Measurements on MgZn2O3 (alloy, P63mc) find a band gap of 3.99 eV (film, optical transmission). When MgZn2O3(110) surface in C222_1 (slab thickness = 12.9 Å) is calculated with r²SCAN, the calculated band-gap energy is 1.86 eV.